First-principles data

Sr₂VInAl₂S₈ (P4̄2m) was studied in PET-OMat-S (machine-learned potential), where its atomic volume equals 25 Å^3/atom. Within PBEsol, Pd substituting for Rh in Mg3TiRh4 (P4/mmm) (1 in 16) is found to have a substitution energy of -0.4 eV. Within PET-OMAD-S (machine-learned potential), TaWMo₂ (Immm) is found to have an E_form of -0.1 eV atom⁻¹. TiNbGaC (P6̄m2) was studied in HSE06, where its stiffness matrix element C33 equals 302.0 GPa, its stiffness matrix element C44 equals 135.8 GPa and its Poisson's ratio (Voigt–Reuss–Hill average) equals 0.220. Within HSE06, Mg₆CuGa₂ (P6̄2m) is found to have a density of states N(E) averaged over approximately EF ± 0.4 eV of 0.330 states/eV per atom. Within PBEsol, a slab cut parallel to the (100) plane of Y₄Ru₃Ni (about 7 Å thick ({110} on the underlying cubic axes), with Pt for the outermost Ni) is found to have a density of states N(E) averaged over approximately EF ± 0.2 eV of 1.008 states/eV per atom. Within r²SCAN+D3(BJ), a V_Pt (q = 0) center (next to 10 Mo and 2 W) in WMo₈Pt₃ (P2/m) (24-atom cell) is found to have a density of states N(E) averaged over approximately EF ± 0.4 eV of 0.863 states/eV per atom. Within PBEsol, perovskite KTaO₃ is found to have an atomic volume of 13 Å^3/atom. As measured, it has a volume of 12.69 Å³/atom (298 K, diffraction). Hf substituting for Ta in TiTaMoAl (P4mm) (1 in 8) was studied in HSE06, where its density of states N(E) averaged over approximately EF ± 0.4 eV equals 0.398 states/eV per atom. Within HSE06, a Pb_Mg center in MgCN₂ (R3̄m) (25% Pb) is found to have an a-axis length of 3.472 Å, a length of lattice vector c of 14.28 Å, a mean dopant–neighbour distance over the 6 closest atoms of 2.532 Å and a change in average atomic volume of 13.84 %. PbGe₃STe₂Se (Cm) was studied in HISS (remark: doubtful: it includes the strain energy of another functional's geometry), where its E_mix (ref. PbGe₃SSe₃ and PbGe₃STe₃, both Cm) equals 4.728 meV/atom. A Na_Mg center (site 1 of 2) in MgSnO₂ (Fmm2) (8.33% Na) was studied in AK13, where its theoretical maximum bandgap in the neighbourhood of the Fermi energy equals 3.881 eV and its theoretical HOMO-LUMO gap equals 0.000 eV. Within PBEsol, a Cd_Y center in YB₆ (Pm3̄m) (1 in 8) is found to have a substitution energy of 4.8 eV. Within r²SCAN, a P_C center in FeAg₃C₆N₆ (P3̄1m) (1 in 12) (remark: doubtful: it includes the strain energy of another functional's geometry) is found to have a substitution energy of -0.6 eV. A neutral Na vacancy (site 2 of 2) in NaO (P63/mmc) (32-atom cell) was studied in r²SCAN, where its net μ_spin per cell equals 1 μ_B and its maximum local spin moment equals 0.132 μ_B. Within SevenNet-0 (machine-learned potential), Co4PtNi8 (C2/m) (remark: without LO-TO splitting) is found to have a highest-frequency Γ mode without LO–TO splitting of 271 cm⁻¹. Within PBEsol, the (100) facet of FePt₄Ni₃ (I4/mmm) (5.7 Å film) is found to have a magnetic moment of 0.8 Bohr magnetons per atom. MgZn₄S₄Se (Imm2) was studied in PBEsol, where its incompressibility equals 71 GPa. A V_Ni (q = 0) center (site 4 of 4) in Fe₄CoPdNi₂ (Pm) (48-atom cell) was studied in r²SCAN, where its density of states N(E) averaged over approximately EF ± 0.4 eV equals 0.591 states/eV per atom, its spin polarization near the Fermi level equals -55.58 %, its net μ_spin per cell equals 92.9 μ_B and its maximum local spin moment equals 3.183 μ_B. Within vdW-DF2, a slab cut parallel to the (110) plane of Ta₅W₄Ru (about 9 Å thick, with Cu for the outermost Ru) is found to have a vacuum work function of 5.0 eV. Zn₄SSe₂Te (Cm) was studied in HSE06, where its theoretical maximum bandgap in the neighbourhood of the Fermi energy equals 2.065 eV and its theoretical HOMO-LUMO gap equals 2.065 eV. Within PBEsol, a neutral H interstitial in KCuF3 (Pm-3m) (40-atom cell) is found to have a density of states N(E) averaged over approximately EF ± 0.4 eV of 0.342 states/eV per atom. Within HISS+SOC, the (100) facet of RbKBi₂O₄ (C2) (13.1 Å film) is found to have a theoretical VBM–CBM gap of 3.4 eV. A C_N center (next to 4 In and 2 Sc) in YSc₃In₂N₆ (P2/m) (1 in 12) was studied in RS-DDH, where its theoretical maximum bandgap in the neighbourhood of the Fermi energy equals 0.560 eV, its theoretical HOMO-LUMO gap equals 0.000 eV, its net μ_spin per cell equals 1 μ_B and its maximum local spin moment equals 0.281 μ_B. Zr₃SnO₈ (I4̄2m) was studied in mBEEF, where its E_form equals -3.2 eV atom⁻¹. The (100) facet of Sr₂Cu₂ZnO₂Se₂ (I4/mmm) (8.1 Å film) was studied in PBEsol, where its ionization potential equals 3.9 eV. Within HISS+SOC, the (100) facet of CdHg₂ZnS₄ (I4̄2m) (14.3 Å film) is found to have an ionization potential of 7.4 eV. Within r²SCAN, Ca₃AuSn₃Ge₂ (P31m) is found to have an a-axis length of 7.587 Å and a length of lattice vector c of 4.453 Å. Within PBEsol, Rb substituting for Ba in Ba2Ir3O9 (I23) (1 in 4) is found to have a density of states N(E) averaged over approximately EF ± 0.4 eV of 0.549 states/eV per atom. Within r²SCAN, a neutral Nb vacancy in Nb2Pd9Sb (P4/mmm) (24-atom cell, from the pure elements) is found to have a formation energy E_f of 1.4 eV. The (001) surface of YFe4Sn6 (I-42m) (14.1 Å film) was studied in r²SCAN, where its mean nearest-neighbour (NN) spacing equals 2.605 Å, its slab thickness between the outermost nuclei equals 14.02 Å and its shortest nearest-neighbor distance equals 2.379 Å. Within RS-DDH, a neutral N vacancy (site 8 of 8) in In3GaAl4N8 (Cm) (32-atom cell) is found to have a theoretical maximum bandgap in the neighbourhood of the Fermi energy of 2.286 eV, a theoretical HOMO-LUMO gap of 0.000 eV, a net μ_spin per cell of 1 μ_B and a maximum local spin moment of 0.033 μ_B.